Calculated properties

When L12 Ni3Pt (under 8 GPa pressure) is calculated with LDA, the lowest ω_opt(Γ) (< 0 if imaginary) is 172.4 cm-1. When ZnO (zinc oxide) in F-43m is calculated with PET-OMAD-S+D3(BJ) (machine-learned potential), the bulk modulus B0 is 149 GPa. When ZnO (zincite, P63mc) is measured, the bulk modulus is 142.6 GPa (single crystal, 298 K, adiabatic, constant electric field). We ran SCAN on TaVTe8 in P422 and found that its theoretical E_gap is 0.0 eV. When Fe3Co4Ni5 in P2/m (+4.5% shear strain between [001] and [010]) is calculated with PBEsol, the density of states within about 0.4 eV of the Fermi energy is 0.919 states/eV per atom, the spin polarisation near the Fermi level is -42.06 %, the largest atomic spin magnetic moment is 2.651 μ_B, the total energy per atom referenced to zero strain is 11.76 meV atom⁻¹ and the shear stress τ is 7.874 GPa. When Si8Ge7C in F-43m ((001) plane strained biaxially by +2%) is calculated with PET-MAD-S 1.6 (machine-learned potential), the cell volume per atom is 20 Å³/atom. When Cs2KInI6 in Fm-3m (-1.2% biaxial strain in the (001) plane) is calculated with PBE, the me* is 0.31 m₀. When the potassium magnesium arsenide KMgAs in P4/nmm (fixed KMgSb cell) is calculated with GW (G0W0@LDA), the theoretical E_gap is 1.1 eV. We ran PBEsol on NiW intermetallic in P4/mmm (fixed NiFe cell) and found that its magnetization M is 0.0 μ_B/atom. We ran PBEsol on the calcium ruthenium zirconium oxide CaRu2ZrO6 in R32 (under 5 GPa pressure) and found that its magnetization M is 0.2 μ_B/atom. When ordered Sn0.125Si0.375Ge0.5 in P-4m2 is calculated with GFN1-xTB (tight binding) (remark: without LO-TO splitting), the highest optical phonon frequency at Γ is 343 cm-1. We ran PBEsol on Pb2TiHfO6 in Amm2 and found that its longest O bond length in the first coordination shell is 2.073 Å. We ran vdW-DF on the yttrium nickel phosphide YNi2P2 in I4/mmm and found that its heat of formation is -0.9 eV atom⁻¹. We ran optB88-vdW on KF in Fm-3m (at 12 GPa) and found that its me* is 0.49 m₀. We ran PET-MAD-S 1.6 (machine-learned potential) on GaSb (gallium antimonide) in P4/mmm (remark: doubtful: it relaxed to a cell whose proportions differ from the given one's by over 8%) and found that its heat of formation is 0.3 eV atom⁻¹. Measurements on GaSb (F-43m) find a formation enthalpy of -41.8 kJ/mol (298 K). We ran r²SCAN on ordered Cd0.5Hg0.5Se in P3m1 and found that its cell volume per atom is 29 Å³/atom. When the lithium indium vanadium oxide Li4InVO6 in Cm is calculated with PBE (remark: doubtful), the hole conductivity effective mass (directional harmonic mean) is 2.509 m₀. When the strontium aluminum zirconium oxide SrAl2ZrO6 in P4/mmm is calculated with SevenNet-l3i5 (machine-learned potential), the elastic stiffness c44 is 122.6 GPa. We ran PBEsol on ordered Mg0.5Zn0.5O in P3m1 (under 1.5 GPa pressure) and found that its static k value is 7. We ran PBEsol on ZrN (zirconium nitride) in P63/mmc (initial space group P63/mmc) and found that its heat of formation is -1.9 eV atom⁻¹. Experiment gives ZrN (Fm-3m) a formation enthalpy of -1.906 eV/atom (powder, combustion calorimetry). When NaLaTi2O6 (sodium lanthanum titanate) in I-42m is calculated with r²SCAN (remark: doubtful), the hole conductivity effective mass (directional harmonic mean) is 1.942 m₀. When HfGeSi2O8 in P3m1 is calculated with PBEsol, the volumetric mass density is 2.891 g cm⁻³, the avg. NN distance rNN is 1.659 Å, the lattice parameter a is 5.569 Å, the lattice parameter c is 9.308 Å and the average distance from the Hf site to its 4 nearest neighbors is 1.906 Å. When ScYBN3 in Pm is calculated with PBE, the cell volume per atom is 13 Å³/atom. We ran WC on ordered Ba0.5Sr0.5TiO3 in Fm-3m (+3.38% [001]/[110] shear strain) and found that its me* is 0.58 m₀. We ran PBEsol on diamond cubic tin and found that its νH is 0.275, its empirical Vickers hardness estimate is 3.346 GPa, its polycrystalline longitudinal elastic wave velocity vl is 3.559 km/s, its transverse sound velocity vt of the polycrystalline aggregate is 1.981 km/s and its Debye temperature (elastic) is 201.0 K. Experiment gives Sn (Fd-3m) a Debye temperature of 210 K (gray). Experiment gives Sn (I41/amd) a Poisson's ratio of 0.36, a Vickers hardness of 0.0647 GPa (polycrystal, load 0.49 N, 298 K, Vickers microhardness), a longitudinal speed of sound of 3380 m/s (293 K) and a transverse speed of sound of 1740 m/s. We ran r²SCAN on a 2D form of GeBi2Te4 (strained +3% along both in-plane axes) (remark: without LO-TO splitting) and found that its highest optical phonon frequency at Γ is 143 cm-1. We ran PBE on the cobalt tungsten phosphide CoWP in Pnma (under 6 GPa pressure) and found that its longest W bond length in the first coordination shell is 3.073 Å and its volume strain εV is -2.078 %. We ran PET-OMat-S (machine-learned potential) on CsCaBr3 (cesium calcium bromide) in P63/mmc and found that its cell volume per atom is 40 Å³/atom. When matlockite-type BaFCl in P4/nmm (at 2 GPa) is calculated with r²SCAN, the hole conductivity effective mass (directional harmonic mean) is 1.484 m₀ and the m.p. is 1413 K. In experiments on BaFCl (PbFCl type, P4/nmm) at ambient pressure, the melting point is 1281 K. When HfTiSi2 in Pmc21 (-2.4% uniaxial strain along [100]) is calculated with PBEsol, the cell volume per atom is 16 Å³/atom. We ran PBEsol on the magnesium indium aluminum oxide Mg2InAlO5 in P63/mmc and found that its cell volume per atom is 11 Å³/atom. When SnTe2 (tin ditelluride) in P-3m1 (fixed PtTe2 cell) is calculated with vdW-DF-cx (remark: without LO-TO splitting), the highest optical phonon frequency at Γ is 197 cm-1. We ran PBEsol on FeCu3 intermetallic in P4/mmm ((001) plane strained biaxially by +1.2%) and found that its strain perpendicular to the (001) plane is -1.649 %.